Simulation summary

crystal & symmetry & case & method & remark & result & observed \\
\hline
TiFe2Co2Au & Imm2 & +1% biaxial strain in the (001) plane & rev-vdW-DF2 & doubtful & density of states within about 0.2 eV of the Fermi level 0.802 states/eV per atom; spin polarisation near the Fermi level -43.95 %; largest spin moment on one atom 2.299 μB & - \\
hexagonal C1 Ga2 Ti6 & P-62m & - & DFT (r2SCAN) & - & formation energy -0.52 eV per atom & - \\
tetragonal Be1 Bi2 Si1 & I-42d & - & hybrid DFT (HSE06) & - & calculated band gap 0.67 eV & - \\
monoclinic N1 Ti1 W1 & C2/m & on the lattice of WMoN & r2SCAN+SOC & - & density of states within about 0.2 eV of the Fermi level 0.617 states/eV per atom & - \\
tetragonal ordered Mg₀.₂Cd₀.₄Hg₀.₄Te & I-4m2 & - & PET-MAD-S 1.6 (machine-learned potential) & - & lowest optical phonon at the zone centre (negative if imaginary) 17.10 cm⁻¹ & - \\
tetragonal Au1 Ba1 Cd2 Zn1 & I4mm & - & hybrid DFT (HSE06) & - & density of states within about 0.2 eV of the Fermi level 0.538 states/eV per atom & - \\
La2CoRh2Ni & C2/m & - & TM & - & density of states within about 0.2 eV of the Fermi level 0.771 states/eV per atom & - \\
tetragonal In4 Ni2 Y1 & I4/mmm & - & PBEsol+DMFT & - & largest lasting moment of a d shell in the paramagnet 0.102 μB; largest instantaneous moment of a d shell 0.983 μB; mass enhancement of the quasiparticles 1.250 & - \\
tetragonal strontium thioaluminate (SrAl₂S₄) & I422 & - & hybrid DFT (HSE06) & - & lattice constant a 7.499 Å; lattice constant c 5.893 Å; density 2.704 g/cm³; mean distance to the nearest neighbour 2.388 Å; mean distance from Al to its 4 nearest neighbours 2.257 Å & - \\
Li2MgHgF6 & R3 & +2% uniaxial strain along [0001] & DFT (PBEsol) & - & static dielectric constant 9.7 & - \\
bcc vanadium & - & -1.5% uniaxial strain along [111] & AM05 & - & mean Fermi velocity 4.074 10⁵ m/s; Drude plasma energy (mean over directions) 8.433 eV; Drude plasma energy (in the basal plane) 8.427 eV; Drude plasma energy (along c) 8.447 eV; resistivity times mean free path, ρλ (mean over directions) 3.365 10⁻¹⁶ Ω m²; resistivity times mean free path, ρλ (in the basal plane) 3.353 10⁻¹⁶ Ω m² & unstrained V (Im-3m): plasma energy 4.92 eV (from infrared Drude fit, optical), plasma energy 5.29 eV (from infrared Drude fit, optical), plasma energy 4.9 eV (295 K, Drude fit) \\
tetragonal Mg1 Pd2 Pt1 & P4/mmm & - & PET-OMat-S (machine-learned potential) & without LO-TO splitting & highest zone-center phonon 256 cm⁻¹ & - \\